{"formula": "Y3Ga2InN6", "sg": "Cm", "xc": "DFT-PBEsol", "density [g/cm3]": 6.643, "⟨dNN⟩ [angstrom]": 2.185, "a [angstrom]": 15.04, "lattice parameter b [angstrom]": 3.257, "unit cell dimension c [angstrom]": 6.334, "conventional unit cell angle β [°]": 102.8}
{"formula": "Mg3Cd3S4Se2", "sg": "Cm", "case": "neutral S vacancy (site 4 of 4), 36-atom cell, from the pure elements", "xc": "TPSS", "remark": "doubtful: it includes the strain energy of another functional's geometry", "formation energy E_f [eV]": 2.5}
{"formula": "TiZrO4", "sg": "I41/a", "lab value": "TiZrO4 (alloy, Pbcn): band gap = 3.65 eV (diffuse reflectance at room temperature)", "xc": "DFT-PBEsol", "theoretical energy gap [eV]": 3.2}
{"formula": "silicon", "case": "(001) surface, slab thickness 8.2 Å, H-passivated", "xc": "DFT-PBE", "remark": "doubtful: it includes the strain energy of another functional's geometry", "surface formation energy with respect to the bulk and H2 molecules [J/m²]": 0.455}
{"formula": "Si2CGe", "sg": "Pmm2", "case": "phosphorus incorporated on the silicon sublattice (P_Si) (next to 2 C), on 1 of 16 sublattice sites", "xc": "PET-MAD-S 1.6 (machine-learned potential)", "substitutional energy [eV]": 0.6}
{"formula": "Y4C4IBr3", "case": "2D slab", "xc": "DFT (r2SCAN)", "average DOS within approximately ±0.4 eV of the Fermi level [states/eV per atom]": 0.233}
{"formula": "CdHg2Zn3Se6", "sg": "Cm", "case": "(010) surface, slab thickness = 6.3 Å", "xc": "PBEsol+D3", "remark": "doubtful: it includes the strain energy of another functional's geometry", "surface energy [J/m²]": 0.5}
{"formula": "Ta6Ni16Si7", "sg": "Fm-3m", "case": "bismuth incorporated on the silicon sublattice (Bi_Si) (site 1 of 2), on 1 of 7 sublattice sites", "xc": "DFT-PBE", "average DOS within approximately ±0.4 eV of the Fermi level [states/eV per atom]": 0.719}
{"formula": "Ta3AlCN3", "sg": "Pmm2", "xc": "DFT-PBEsol", "average DOS within approximately ±0.4 eV of the Fermi level [states/eV per atom]": 0.284}
{"formula": "BaEuTi2O6", "sg": "I-42m", "xc": "hybrid DFT (HSE06)", "net spin moment [μ_B/atom]": 0.7}
{"formula": "CoPt2Ni", "sg": "Pmmm", "xc": "DFT-PBEsol", "average DOS within approximately ±0.4 eV of the Fermi level [states/eV per atom]": 1.278, "spin polarisation of the electronic states near the Fermi level [%]": -40.33, "isotropic shear modulus μ (Hill approximation) [GPa]": 118.8, "aggregate Young's modulus Y (VRH) [GPa]": 308.4, "max. atomic spin moment ms [Bohr magnetons]": 1.885, "Poisson's ratio (Voigt–Reuss–Hill average)": 0.298}
{"formula": "V2RuCoGe2", "sg": "Pmn2_1", "case": "(100) surface, slab thickness = 3.8 Å", "xc": "DFT (r2SCAN)", "average DOS within approximately ±0.2 eV of the Fermi level [states/eV per atom]": 0.848}